DFT results

DFT (PBE) gives palladium silicide (Pd2Si) in Pnma a lowest optical phonon at the zone centre (negative if imaginary) of 57.25 cm⁻¹.
SevenNet-l3i5+D3(BJ) (machine-learned potential) gives ordered Hf0.5Zr0.5I2Cl2 in P2 a lowest optical phonon at the zone centre (negative if imaginary) of 23.43 cm⁻¹.
DFT (PBE) gives 3R-CuRhO2 (+1.2% (0001) biaxial strain) a lowest optical phonon at the zone centre (negative if imaginary) of 131.7 cm⁻¹.
EAM (force field) gives WFeCo3Cu3 in P-4m2 a lowest optical phonon at the zone centre (negative if imaginary) of 107.4 cm⁻¹.
DFT (PBEsol) gives Cs4PtPd in R-3m a lowest optical phonon at the zone centre (negative if imaginary) of 28.35 cm⁻¹.
PET-OMAD-S (machine-learned potential) gives WMo5N6 in C2/m a lowest optical phonon at the zone centre (negative if imaginary) of 125.8 cm⁻¹.
PET-MAD-S 1.6 (machine-learned potential) gives AuCuSnBi in P3m1 a lowest optical phonon at the zone centre (negative if imaginary) of 69.05 cm⁻¹.
DFT (PBE) gives gamma-TiCu in P4/nmm (at 6 GPa) a lowest optical phonon at the zone centre (negative if imaginary) of 185.7 cm⁻¹.
PET-MAD-S 1.6 (machine-learned potential) predicts that WMo2N3 in C2/m has a lowest optical phonon at the zone centre (negative if imaginary) of 96.86 cm⁻¹.
PET-MAD-S 1.6+D3(BJ) (machine-learned potential) gives Zn2AsBr in P2 a lowest optical phonon at the zone centre (negative if imaginary) of -33.17 cm⁻¹.
PET-OMat-S (machine-learned potential) gives Ga2AlNAs2 in Cm a lowest optical phonon at the zone centre (negative if imaginary) of 83.42 cm⁻¹.
DFT (PBEsol) predicts that lead zirconium oxide (PbZrO3) in P4mm (constrained to the PbTiO3 lattice) has a lowest optical phonon at the zone centre (negative if imaginary) of 57.12 cm⁻¹.
MACE-MPA-0 (machine-learned potential) predicts that MgCuO2 in Pmn21 has a lowest optical phonon at the zone centre (negative if imaginary) of 79.31 cm⁻¹.
DFT (PBEsol) gives Sc3InN4 in P4/mmm a lowest optical phonon at the zone centre (negative if imaginary) of 121.1 cm⁻¹.
DFT (PBEsol) predicts that CdMgSe2 in P3m1 has a lowest optical phonon at the zone centre (negative if imaginary) of 40.61 cm⁻¹.
r2SCAN meta-GGA gives ordered In0.5Ga0.5Te in I4/mcm (+3.6% biaxial strain parallel to (001), zero out-of-plane strain) a lowest optical phonon at the zone centre (negative if imaginary) of -36.40 cm⁻¹.
PET-OMat-S (machine-learned potential) predicts that MgInB2C2 in Pmm2 has a lowest optical phonon at the zone centre (negative if imaginary) of -86.89 cm⁻¹.
DFT (PBEsol) gives Al2AsSb in P3m1 (+2% biaxial strain in the (0001) plane) a lowest optical phonon at the zone centre (negative if imaginary) of 51.63 cm⁻¹.
r2SCAN meta-GGA gives Ge2Si in I-4m2 (-1% (110) biaxial strain) a lowest optical phonon at the zone centre (negative if imaginary) of 86.50 cm⁻¹.
DFT (PBEsol) gives a 2D sheet of MoSSe a lowest optical phonon at the zone centre (negative if imaginary) of 130.7 cm⁻¹.
PBEsol+D3(BJ) predicts that 2H-copper(I) aluminate in P63/mmc (+2.4% (0001) biaxial strain) has a lowest optical phonon at the zone centre (negative if imaginary) of 70.65 cm⁻¹ and a mean electronic relative permittivity of 5.628. Measurements on unstrained CuAlO2 (R-3m) find an electronic permittivity of 3.6 (single crystal, along c, refractive index from interference fringes).
PET-MAD-S 1.6 (machine-learned potential) gives InGa2P2Sb in P3m1 a lowest optical phonon at the zone centre (negative if imaginary) of 39.99 cm⁻¹.
DFT (PBE) predicts that hafnium monosilicide (HfSi) in Cmmm (constrained to the TiSi lattice) has a lowest optical phonon at the zone centre (negative if imaginary) of 171.9 cm⁻¹.
MACE-MPA-0 (machine-learned potential) predicts that Ba2ZrSnO6 in P4/mmm has a lowest optical phonon at the zone centre (negative if imaginary) of 79.59 cm⁻¹.